Formula  Space group  Case  experiment  Functional  Remark  Result
orthorhombic CuSi$_{2}$P$_{3}$  Imm2, No. 44  (100) biaxial strain, ε = -3%  -  PET-OMAD-S (machine-learned potential)  -  mean lattice thermal conductivity at 300 K 22.77 W/(m K); mean lattice thermal conductivity at 300 K with a single isotope of each element 23.14 W/(m K)
rhombohedral LaKSe$_{2}$  R-3m, No. 166  -  -  PET-OMat-S (machine-learned potential)  -  mean lattice thermal conductivity at 300 K 3.229 W/(m K); lattice thermal conductivity across the c axis at 300 K 4.191 W/(m K); lattice thermal conductivity along the c axis at 300 K 1.305 W/(m K); mean lattice thermal conductivity at 300 K with a single isotope of each element 3.282 W/(m K)
MgCN2  P63/mmc  -  -  PET-MAD-S 1.6 (machine-learned potential)  -  mean lattice thermal conductivity at 300 K 22.54 W/(m K); lattice thermal conductivity across the c axis at 300 K 21.54 W/(m K); lattice thermal conductivity along the c axis at 300 K 24.54 W/(m K); mean lattice thermal conductivity at 300 K with a single isotope of each element 23.32 W/(m K)
hexagonal ordered Mg$_{0.75}$Zn$_{0.25}$O  P-6m2, No. 187  -  -  PET-OMAD-S (machine-learned potential)  -  mean lattice thermal conductivity at 300 K 27.21 W/(m K); lattice thermal conductivity across the c axis at 300 K 22.74 W/(m K); lattice thermal conductivity along the c axis at 300 K 36.17 W/(m K); mean lattice thermal conductivity at 300 K with a single isotope of each element 28.27 W/(m K)
tetragonal GeSi$_{2}$  I-4m2, No. 119  (001) biaxial strain, ε = -3%  -  PET-MAD-S 1.6 (machine-learned potential)  -  mean lattice thermal conductivity at 300 K 82.36 W/(m K); lattice thermal conductivity across the c axis at 300 K 88.09 W/(m K); mean lattice thermal conductivity at 300 K with a single isotope of each element 93.94 W/(m K)
NaCl-type magnesium selenide  -  -  -  DFT (PBEsol)  -  mean lattice thermal conductivity at 300 K 11.95 W/(m K); mean lattice thermal conductivity at 300 K with a single isotope of each element 12.30 W/(m K)
tetragonal CdBeSe$_{2}$  P-4m2, No. 115  -  -  PET-OMat-S+D3(BJ) (machine-learned potential)  -  mean lattice thermal conductivity at 300 K 10.09 W/(m K); lattice thermal conductivity across the c axis at 300 K 11.45 W/(m K); lattice thermal conductivity along the c axis at 300 K 7.369 W/(m K); mean lattice thermal conductivity at 300 K with a single isotope of each element 10.60 W/(m K)
rhombohedral GaSc$_{3}$AlN$_{5}$  R3m, No. 160  -  -  DFT (PBEsol)  doubtful  mean lattice thermal conductivity at 300 K 7.558 W/(m K); lattice thermal conductivity along the c axis at 300 K 4.277 W/(m K); mean lattice thermal conductivity at 300 K with a single isotope of each element 7.572 W/(m K)
tetragonal LaVO4  I41/amd  -  -  DFT (PBEsol)  -  mean lattice thermal conductivity at 300 K 7.679 W/(m K); lattice thermal conductivity across the c axis at 300 K 6.781 W/(m K); lattice thermal conductivity along the c axis at 300 K 9.475 W/(m K); mean lattice thermal conductivity at 300 K with a single isotope of each element 7.685 W/(m K)
BaCaTe2  P4/mmm  -  -  DFT (PBEsol)  doubtful: two programs disagree under PBEsol  mean lattice thermal conductivity at 300 K 2.644 W/(m K); lattice thermal conductivity across the c axis at 300 K 2.780 W/(m K); lattice thermal conductivity along the c axis at 300 K 2.373 W/(m K); mean lattice thermal conductivity at 300 K with a single isotope of each element 2.659 W/(m K)
orthorhombic HfMg$_{2}$O$_{4}$  Pbam, No. 55  -  -  PET-MAD-S 1.6 (machine-learned potential)  -  mean lattice thermal conductivity at 300 K 5.064 W/(m K); mean lattice thermal conductivity at 300 K with a single isotope of each element 5.099 W/(m K)
MgZnIn4O8  F-43m  -2.25% uniaxial strain along [111]  -  PET-OMAD-S (machine-learned potential)  -  mean lattice thermal conductivity at 300 K 15.86 W/(m K); lattice thermal conductivity across the c axis at 300 K 16.22 W/(m K); lattice thermal conductivity along the c axis at 300 K 15.12 W/(m K); mean lattice thermal conductivity at 300 K with a single isotope of each element 15.97 W/(m K)
tetragonal ordered Ge$_{0.25}$Si$_{0.75}$  P-4m2, No. 115  (001) biaxial strain, ε = +0.75%  Ge0.25Si0.75 (alloy, amorphous): thermal conductivity = 0.76 W/(m K) (298 K, sputtered film, out-of-plane), thermal conductivity = 0.76 W/(m K) (298 K, cross-plane, sputtered film)  DFT (PBEsol)  doubtful: two programs disagree under PBEsol  mean lattice thermal conductivity at 300 K 70.69 W/(m K); lattice thermal conductivity along the c axis at 300 K 61.95 W/(m K)
wolframite-type magnesium tungstate  P2/c, No. 13  -  -  r2SCAN meta-GGA  doubtful: two programs disagree under PBEsol  mean lattice thermal conductivity at 300 K 7.558 W/(m K); mean lattice thermal conductivity at 300 K with a single isotope of each element 7.632 W/(m K)
ScAuO2  P63/mmc  +0.5% biaxial strain in the (0001) plane  -  PET-OMat-S (machine-learned potential)  -  mean lattice thermal conductivity at 300 K 14.36 W/(m K); lattice thermal conductivity across the c axis at 300 K 11.37 W/(m K); lattice thermal conductivity along the c axis at 300 K 20.32 W/(m K); mean lattice thermal conductivity at 300 K with a single isotope of each element 14.36 W/(m K)
2H delafossite silver aluminate  -  [11-20], [0001] shear strain component = +2.25%  -  PET-OMat-S (machine-learned potential)  -  mean lattice thermal conductivity at 300 K 34.56 W/(m K); lattice thermal conductivity across the c axis at 300 K 36.26 W/(m K); lattice thermal conductivity along the c axis at 300 K 31.16 W/(m K); mean lattice thermal conductivity at 300 K with a single isotope of each element 35.06 W/(m K)
half-Heusler titanium cobalt antimonide  F-43m, No. 216  (001) biaxial strain, ε = -0.75%  unstrained TiCoSb (F-43m): thermal conductivity = 12 W/(m K) (300 K); unstrained TiCoSb (half-Heusler, F-43m): thermal conductivity = 8.07 W/(m K) (300 K, lattice part, electronic part subtracted by Wiedemann-Franz law)  PET-MAD-S 1.6 (machine-learned potential)  -  mean lattice thermal conductivity at 300 K 26.14 W/(m K); lattice thermal conductivity across the c axis at 300 K 26.50 W/(m K); lattice thermal conductivity along the c axis at 300 K 25.42 W/(m K); mean lattice thermal conductivity at 300 K with a single isotope of each element 26.89 W/(m K)
cubic ZnBe$_{3}$Se$_{4}$  P-43m, No. 215  -  -  PET-OMAD-S (machine-learned potential)  -  mean lattice thermal conductivity at 300 K 29.47 W/(m K); mean lattice thermal conductivity at 300 K with a single isotope of each element 33.75 W/(m K)
zinc-blende strontium oxide  F-43m, No. 216  -  SrO (Fm-3m): thermal conductivity = 10 W/(m K) (ceramic, 298 K)  PET-OMAD-S (machine-learned potential)  -  mean lattice thermal conductivity at 300 K 21.63 W/(m K); mean lattice thermal conductivity at 300 K with a single isotope of each element 21.76 W/(m K)
tetragonal Hf$_{2}$SiGeO$_{8}$  I-4m2, No. 119  -  -  PET-OMat-S (machine-learned potential)  -  mean lattice thermal conductivity at 300 K 10.31 W/(m K); lattice thermal conductivity across the c axis at 300 K 9.351 W/(m K); lattice thermal conductivity along the c axis at 300 K 12.24 W/(m K); mean lattice thermal conductivity at 300 K with a single isotope of each element 10.38 W/(m K)
NaBaBi  P4/nmm  -  -  r2SCAN meta-GGA  -  mean lattice thermal conductivity at 300 K 2.440 W/(m K); lattice thermal conductivity across the c axis at 300 K 2.600 W/(m K); lattice thermal conductivity along the c axis at 300 K 2.121 W/(m K); mean lattice thermal conductivity at 300 K with a single isotope of each element 2.445 W/(m K)
trigonal SrBa$_{2}$Te$_{3}$  P-3m1, No. 164  -  -  PET-MAD-S 1.6+D3(BJ) (machine-learned potential)  -  mean lattice thermal conductivity at 300 K 5.859 W/(m K); lattice thermal conductivity across the c axis at 300 K 5.790 W/(m K); lattice thermal conductivity along the c axis at 300 K 5.996 W/(m K); mean lattice thermal conductivity at 300 K with a single isotope of each element 6.001 W/(m K)
wurtzite zinc telluride  P6$_{3}$mc, No. 186  -0.75% [11-20] uniaxial strain  unstrained ZnTe (F-43m): thermal conductivity = 0.18 W/(cm K) (300 K, lattice part); unstrained ZnTe (cubic, F-43m): thermal conductivity = 0.18 W/(cm K) (300 K)  r2SCAN meta-GGA  doubtful: the differences between the cells may be largely numerical noise or rounding  mean lattice thermal conductivity at 300 K 16.88 W/(m K); lattice thermal conductivity across the c axis at 300 K 17.20 W/(m K); lattice thermal conductivity along the c axis at 300 K 16.25 W/(m K); mean lattice thermal conductivity at 300 K with a single isotope of each element 17.51 W/(m K)
InGaAl2O6  R-3  -1% uniaxial strain along [0001]  -  PET-OMAD-S (machine-learned potential)  -  mean lattice thermal conductivity at 300 K 8.703 W/(m K); lattice thermal conductivity across the c axis at 300 K 9.431 W/(m K); lattice thermal conductivity along the c axis at 300 K 7.247 W/(m K); mean lattice thermal conductivity at 300 K with a single isotope of each element 8.725 W/(m K)
trigonal ordered ZnS$_{0.5}$Se$_{0.5}$  P3m1, No. 156  (0001) biaxial strain, ε = -0.5%  -  r2SCAN meta-GGA  -  mean lattice thermal conductivity at 300 K 17.82 W/(m K); lattice thermal conductivity across the c axis at 300 K 18.22 W/(m K); lattice thermal conductivity along the c axis at 300 K 17.01 W/(m K); mean lattice thermal conductivity at 300 K with a single isotope of each element 18.75 W/(m K)
B2 barium telluride  -  -  -  DFT (PBEsol)  doubtful: two programs disagree under PBEsol  mean lattice thermal conductivity at 300 K 1.700 W/(m K); mean lattice thermal conductivity at 300 K with a single isotope of each element 1.707 W/(m K)
orthorhombic Al$_{2}$InP$_{3}$  Imm2, No. 44  P = 3 GPa  -  PET-OMAD-S (machine-learned potential)  -  mean lattice thermal conductivity at 300 K 26.26 W/(m K); mean lattice thermal conductivity at 300 K with a single isotope of each element 26.30 W/(m K)
SnTiO3  P21/m  -  -  r2SCAN meta-GGA  doubtful: two programs disagree under PBEsol  mean lattice thermal conductivity at 300 K 4.064 W/(m K); mean lattice thermal conductivity at 300 K with a single isotope of each element 4.093 W/(m K)
TiGe3C4  P3m1  -  -  DFT (PBEsol)  doubtful  mean lattice thermal conductivity at 300 K 109.1 W/(m K); lattice thermal conductivity along the c axis at 300 K 64.11 W/(m K)
rhombohedral LuAP  R32, No. 155  -  LuAlO3 (perovskite, Pnma): thermal conductivity = 11 W/(m K) (single crystal, undoped, approximate literature average), thermal conductivity = 11 W/(m K) (single crystal, 298 K, undoped, approximate average of literature data)  PET-OMAD-S (machine-learned potential)  -  mean lattice thermal conductivity at 300 K 2.820 W/(m K); lattice thermal conductivity across the c axis at 300 K 2.421 W/(m K); lattice thermal conductivity along the c axis at 300 K 3.618 W/(m K); mean lattice thermal conductivity at 300 K with a single isotope of each element 2.820 W/(m K)
rhombohedral ordered In$_{0.5}$Al$_{0.5}$N  R-3m, No. 166  (0001) biaxial strain, ε = +3.6%  -  r2SCAN meta-GGA  doubtful  mean lattice thermal conductivity at 300 K 5.217 W/(m K); lattice thermal conductivity across the c axis at 300 K 4.597 W/(m K); lattice thermal conductivity along the c axis at 300 K 6.457 W/(m K); mean lattice thermal conductivity at 300 K with a single isotope of each element 5.219 W/(m K)
tetragonal magnesium sulfide  P4$_{2}$/mnm, No. 136  (110) biaxial strain, ε = +2%  -  PET-MAD-S 1.6+D3(BJ) (machine-learned potential)  -  mean lattice thermal conductivity at 300 K 20.43 W/(m K); lattice thermal conductivity across the c axis at 300 K 17.80 W/(m K); lattice thermal conductivity along the c axis at 300 K 25.70 W/(m K); mean lattice thermal conductivity at 300 K with a single isotope of each element 21.15 W/(m K)